Calculated properties

DFT (PBE) gives NbSi<sub>8</sub>TiV<sub>2</sub> in #25 a V/N of 14 Å^3/atom. DFT (PBEsol) gives 2H-AlCuO<sub>2</sub> in #194 (+2% isotropic strain within the (0001) plane) a V/N of 10 Å^3/atom. When unstrained AlCuO2 (P63/mmc) is measured, the volume is 9.99 Å³/atom (diffraction). rev-vdW-DF2 predicts that B<sub>2</sub>InN<sub>3</sub> in #63 has a V/N of 11 Å^3/atom. DFT (LDA) predicts that ordered Mg<sub>0.5</sub>Zn<sub>0.5</sub>O in #187 (-1.5% isotropic strain within the (10-10) plane) has a V/N of 11 Å^3/atom. rev-vdW-DF2 gives Cl<sub>2</sub>Fe in #12 (+1.5% isotropic strain within the (001) plane) (remark: not the ground state) a V/N of 21 Å^3/atom. Measurements on unstrained Cl2Fe (R-3m) find a volume of 21.91 Å³/atom (diffraction). PET-OMAD-S (machine-learned potential) gives ordered Ba<sub>0.75</sub>Sr<sub>0.25</sub>Si<sub>2</sub> in #65 (-0.8% isotropic strain within the (001) plane) a V/N of 24 Å^3/atom. DFT (PBEsol) predicts that Hf3GeO8 in Pmmm has a V/N of 12 Å^3/atom. GFN1-xTB (tight binding) predicts that CGe<sub>2</sub> in #164 has a V/N of 18 Å^3/atom. PET-MAD-S 1.6 (machine-learned potential) predicts that AgBiBr<sub>6</sub>Cs<sub>2</sub> double perovskite has a V/N of 36 Å^3/atom. PET-OMat-S+D3(BJ) (machine-learned potential) predicts that ordered In<sub>0.4</sub>Al<sub>0.6</sub>As<sub>0.8</sub>Sb<sub>0.2</sub> in #160 has a V/N of 26 Å^3/atom. DFT (PBEsol) predicts that NaLiS in P63/mmc has a V/N of 17 Å^3/atom. vdW-DF-C09 gives ordered CdS<sub>0.8</sub>Se<sub>0.2</sub> in #160 (external pressure of 2 GPa) a V/N of 25 Å^3/atom. BLYP predicts that ordered Ba<sub>0.5</sub>Sr<sub>0.5</sub>SnSe<sub>3</sub> in #44 has a V/N of 33 Å^3/atom. DFT (PBE) predicts that BaCu<sub>2</sub>Se<sub>4</sub>Sn in #40 (-1.6% isotropic strain within the (100) plane) has a V/N of 27 Å^3/atom. When unstrained BaCu2Se4Sn (Ama2) is measured, the volume is 26.37 Å³/atom (298 K, diffraction). PBE+U gives AgCo<sub>2</sub>F<sub>6</sub> in #136 a V/N of 13 Å^3/atom. RPBE gives Pb2ZrSnO6 in P4mm a V/N of 15 Å^3/atom.